Calculated properties

## YScIn$_2$N$_4$ [P2/m, monoclinic]
HLE17 results
calculated width of the largest electronic gap close to E$_F$: 2.005 eV
calculated HOMO-LUMO gap: 2.005 eV

## Cd$_6$S$_5$Se [C222, orthorhombic]
MGGAC results
calculated width of the largest electronic gap close to E$_F$: 2.029 eV
calculated HOMO-LUMO gap: 2.029 eV

## Sc13Cu11B2O26 [P1], close pair
DFT-HSE06 results
calculated width of the largest electronic gap close to E$_F$: 1.416 eV
calculated HOMO-LUMO gap: 1.398 eV

## Al5P2Sb3 [I-4m2], neutral Al-on-Sb antisite (site 2 of 2), 50-atom cell
DFT-HSE06 results
calculated width of the largest electronic gap close to E$_F$: 0.646 eV
calculated HOMO-LUMO gap: 0.646 eV
net spin magnetization integrated over the cell: 2 μ_B
highest spin moment of any atom: 0.160 μ_B

## WAlO$_4$ [C2/m, monoclinic], Zn dopant on an Al site (Zn$_\text{Al}$), 1 out of 8
DFT-HSE06 results
calculated width of the largest electronic gap close to E$_F$: 1.277 eV
calculated HOMO-LUMO gap: 0.000 eV

## ordered Cd$_{0.25}$Zn$_{0.75}$Se [Cm, monoclinic], In dopant on a Cd site (In$_\text{Cd}$), 1 out of 4
DFT (LDA) results
calculated width of the largest electronic gap close to E$_F$: 0.564 eV
calculated HOMO-LUMO gap: 0.000 eV
experiment: Cd0.25Zn0.75Se (alloy, F-43m): band gap = 2.46 eV (film, 15 K, photoluminescence)

## Cs$_2$Ni$_3$S$_4$ [Fmmm, orthorhombic]
DFT-HSE06 results
calculated width of the largest electronic gap close to E$_F$: 2.415 eV
calculated HOMO-LUMO gap: 2.415 eV

## KSe [P-62m], Cs substituting for K (site 1 of 2), 1 in 18
DFT-r2SCAN results
calculated width of the largest electronic gap close to E$_F$: 1.072 eV
calculated HOMO-LUMO gap: 1.072 eV

## Cd7ZnS8 [Imm2], neutral Cd vacancy (site 3 of 4), 32-atom cell
MGGAC results
calculated width of the largest electronic gap close to E$_F$: 1.468 eV
calculated HOMO-LUMO gap: 0.000 eV

## monoclinic yttrium oxide
DFT-HSE06 results
calculated width of the largest electronic gap close to E$_F$: 5.619 eV
calculated HOMO-LUMO gap: 5.619 eV
experiment: Y2O3 (cubic, Ia-3): band gap = 5.6 eV

## InAl$_5$P$_6$ [C222, orthorhombic], neutral In on the P site (In$_\text{P}$) (next to 4 Al), 24-atom simulation cell
PBEsol0 results
remark: doubtful: a missing or small moment may come from starting with too little spin, or none
calculated width of the largest electronic gap close to E$_F$: 0.502 eV
calculated HOMO-LUMO gap: 0.000 eV
net spin magnetization integrated over the cell: 0.000 μ_B
highest spin moment of any atom: 0.000 μ_B

## YLuGe$_2$O$_7$ [C2, monoclinic], neutral Ge-site vacancy (V$_\text{Ge}$), 33-atom simulation cell
DFT-HSE06 results
calculated width of the largest electronic gap close to E$_F$: 1.757 eV
calculated HOMO-LUMO gap: 1.744 eV
net spin magnetization integrated over the cell: 4 μ_B
highest spin moment of any atom: 1.042 μ_B